formula  symmetry  system  method  remark  result  observed
Pd4CuIn5  P3m1, No. 156  -2% isotropic strain within the (0001) plane  r²SCAN  -  mean atomic volume 18.4 Å^3/atom  -
ordered AlP0.25As0.75  Amm2, No. 38  -  r²SCAN  -  volumetric mass density 3.394 g/cc; mean distance to the closest neighbouring atom 2.416 angstrom; unit cell dimension a 3.977 angstrom; cell length b 7.955 angstrom; unit cell dimension c 11.25 angstrom; average Al-site bond length (4 nearest neighbors) 2.436 angstrom  -
MgCd3Po4  P-43m  -  r²SCAN  -  mean atomic volume 38.1 Å^3/atom  -
MoSSe  -  2D form  PBEsol  doubtful  electron affinity χ 4.32 eV  -
FeGa3  P42/mnm  -0.75% uniaxial strain along [100]  HSE06  -  mean atomic volume 15.4 Å^3/atom  unstrained FeGa3 (P42/mnm): volume 16.07 Å³/atom (diffraction)
Pt2Pb5  R-3m, No. 166  cell parameters taken from Pt2Sn5  PET-OMAD-S (machine-learned potential)  -  elastic stiffness coefficient c44 30.14 GPa; Hill-averaged Poisson ratio 0.433; polycrystalline longitudinal elastic wave velocity vl 3.160 km/s; polycrystalline transverse sound velocity 1.083 km/s; ΘD (elastic) 128.3 K  -
Sn2P3O10  Cm  -  LDA  doubtful: it includes the strain energy of another functional's geometry  ΔEf -2.18 eV per atom  -
Al5Ga3P4As4  Cm, No. 8  -  r²SCAN  -  ΔEf -0.36 eV per atom  -